First-principles data

InHg₂AgSe₄ in Cm
functional: HSEsol
calculated smallest direct band-gap energy E_g,dir: 0.14 eV
crystal density: 7.03 g/cm^3
decomposition energy (negative if stable): 20 meV per atom

AgIn2AsSe2 in I-4m2
functional: HSE06+D3
calculated smallest direct band-gap energy E_g,dir: 0.64 eV
calculated electronic band gap E_g with SOC included: 0.55 eV
crystal density: 5.83 g/cm^3
decomposition energy (negative if stable): 14 meV per atom

stannite ZnCu₂SiTe₄ in I4̄2m
functional: DFT-HSE06
calculated smallest direct band-gap energy E_g,dir: 1.16 eV
calculated electronic band gap E_g with SOC included: 0.81 eV
lab value: band gap = 1.47 eV (stannite, 300 K, direct), band gap = 1.47 eV (tetragonal)

MgBeSn2P4 in I-4
functional: DFT-HSE06
calculated smallest direct band-gap energy E_g,dir: 1.96 eV
crystal density: 3.69 g/cm^3
decomposition energy (negative if stable): 36 meV per atom

LiTaO2 in P63/mmc
functional: DFT-HSE06
calculated smallest direct band-gap energy E_g,dir: 2.84 eV

GaBiTe in Pnma
functional: DFT-HSE06
calculated smallest direct band-gap energy E_g,dir: 1.04 eV

Ba₂SiS₄ in Pnma
functional: DFT-HSE06
calculated smallest direct band-gap energy E_g,dir: 4.09 eV
calculated electronic band gap E_g with SOC included: 4.08 eV

InZnAgTe₃ in C222₁
functional: HSEsol
calculated smallest direct band-gap energy E_g,dir: 1.24 eV
crystal density: 5.97 g/cm^3
decomposition energy (negative if stable): 9 meV per atom

NaV3O7 in Pnma
functional: r2SCANh
calculated smallest direct band-gap energy E_g,dir: 1.74 eV
crystal density: 3.48 g/cm^3
decomposition energy (negative if stable): 25 meV per atom

Ga₂InN₃ in Cmc2₁
functional: r2SCANh
calculated smallest direct band-gap energy E_g,dir: 2.10 eV
calculated electronic band gap E_g with SOC included: 2.09 eV
crystal density: 6.56 g/cm^3
decomposition energy (negative if stable): 12 meV per atom

HgIn2Se2 in R-3m
functional: DFT-HSE06
calculated smallest direct band-gap energy E_g,dir: 1.04 eV
calculated electronic band gap E_g with SOC included: 1.00 eV

2H-SnS₂ in P3̄m1
functional: r2SCAN+rVV10
calculated smallest direct band-gap energy E_g,dir: 2.20 eV
lab value: smallest direct gap = 2.88 eV (CdI2 type (C6), direct transition, optical absorption)

TaBiO₄ in P1̄
functional: DFT-HSE06
calculated smallest direct band-gap energy E_g,dir: 4.15 eV
lab value: band gap = 2.77 eV (powder, UV-visible diffuse reflectance)

Sr-åkermanite (Sr2MgSi2O7) in P-421m
functional: DFT-HSE06
calculated smallest direct band-gap energy E_g,dir: 6.62 eV

Cu2B2Te3Se in C2
functional: DFT-HSE06
calculated smallest direct band-gap energy E_g,dir: 1.84 eV
calculated electronic band gap E_g with SOC included: 1.72 eV

ZnBa₂O₃ in C2/c
functional: DFT-HSE06
calculated smallest direct band-gap energy E_g,dir: 4.50 eV
calculated electronic band gap E_g with SOC included: 4.47 eV

Ga₂Ag₂Te₃S in C2
functional: DFT-HSE06
calculated smallest direct band-gap energy E_g,dir: 1.44 eV
calculated electronic band gap E_g with SOC included: 1.29 eV

GaCd₂AgSe₄ in I4̄2m
functional: r2SCAN+rVV10
calculated smallest direct band-gap energy E_g,dir: 0.88 eV
lab value: GaCd2AgSe4 (Pmn21): band gap = 1.7 eV (293 K, optical absorption edge)

In₃AsSe₆ in Cm
functional: DFT-HSE06
calculated smallest direct band-gap energy E_g,dir: 1.93 eV
calculated electronic band gap E_g with SOC included: 1.24 eV

MoGdSr₂O₆ in P2₁/c
functional: DFT-HSE06
calculated smallest direct band-gap energy E_g,dir: 1.31 eV

Zr₃GeO₈ in I4̄2m
functional: DFT-HSE06
calculated smallest direct band-gap energy E_g,dir: 5.97 eV
crystal density: 6.03 g/cm^3
decomposition energy (negative if stable): 6 meV per atom

PbAs₂O₄ in P2₁/c
functional: DFT-HSE06
calculated smallest direct band-gap energy E_g,dir: 3.93 eV

tetragonal InAgS₂
functional: HSE06+D3
calculated smallest direct band-gap energy E_g,dir: 1.56 eV
crystal density: 5.02 g/cm^3
decomposition energy (negative if stable): -17 meV per atom
lab value: band gap = 1.9 eV (chalcopyrite, direct, at unspecified low temperature, electroreflectance), density = 5 g/cm³ (chalcopyrite, low-temperature form)

NiS2O6F2 in R-3
functional: r2SCAN+U+rVV10
calculated smallest direct band-gap energy E_g,dir: 4.95 eV